Computed values

When In2NbS2 [No. 160] is calculated with r²SCAN+rVV10, the computed band gap is 0.00 eV.
When La3Se4 [No. 220] is calculated with r²SCAN+rVV10, the computed band gap is 0.00 eV. Experiment gives La3Se4 (I-43d) a band gap of 0 eV (a metal, no gap).
We ran r2SCAN on BaPb(BO3)2 [No. 148] and found that its computed band gap is 2.51 eV.
When delafossite CuCoO2 [No. 166] is calculated with HSE06, the computed band gap is 2.45 eV.
When MgMoTe2Br2 [No. 156] is calculated with HSE06 with spin-orbit coupling, the computed band gap is 1.02 eV.
When LiMnP [No. 166] is calculated with HSE06, the computed band gap is 1.87 eV.
We ran HSE06 on SnBrF [No. 129] and found that its computed band gap is 2.66 eV.
When TlPO4 [No. 63] is calculated with HSE06, the computed band gap is 2.57 eV.
When HfGeTe4 [No. 36] is calculated with HSE06, the computed band gap is 0.78 eV. Experiment gives it an optical gap of 0.6 eV (assuming an indirect gap, at room temperature, from a Tauc plot of absorption).
We ran HSE06 on Sr(N3)2 [No. 166] and found that its computed band gap is 5.54 eV.
When ZrNCl [No. 129] is calculated with r2SCAN, the computed band gap is 2.66 eV. When ZrNCl (R-3m) is measured, the band gap is 2.5 eV.
We ran r2SCAN on W2Mo [No. 164] and found that its computed band gap is 0.00 eV.
When K2NiSe2 [Immm] is calculated with DD-r²SCANH with spin-orbit coupling, the computed band gap is 2.38 eV.
When ScP2O6F [No. 122] is calculated with r2SCAN, the computed band gap is 5.79 eV.
When Th2O2Te3 [No. 99] is calculated with r²SCAN+rVV10, the computed band gap is 0.00 eV.
When Li2ZnSiS4 [Pmn21] is calculated with HSE06, the computed band gap is 4.09 eV. In experiments on Li2ZnSiS4 (orthorhombic), the band gap is 3.9 eV.
When LaNi5H4 [No. 156] is calculated with r2SCAN, the computed band gap is 0.00 eV.
When BaAlGeH [No. 156] is calculated with r²SCAN+rVV10, the computed band gap is 1.00 eV.
We ran HSE06 on SrCaSn [No. 62] and found that its computed band gap is 0.64 eV.
When LiRaF3 [Pm-3m] is calculated with DD-r²SCANH with spin-orbit coupling, the computed band gap is 11.53 eV.
We ran r²SCAN+D4 on GaO(OH) [No. 160] and found that its computed band gap is 4.55 eV. As measured, GaO(OH) (α, orthorhombic, Pnma) has an optical gap of 5.27 eV (direct allowed, sol-gel film on quartz annealed at 300 C, UV-VIS absorption).
When Li2GaBi [No. 225] is calculated with HSE06, the computed band gap is 0.00 eV.
When KAlTiO4 [P63] is calculated with GW (G0W0@r²SCAN), the computed band gap is 7.72 eV.
When Ta6NbAl [R-3m] is calculated with r2SCAN, the computed band gap is 0.00 eV.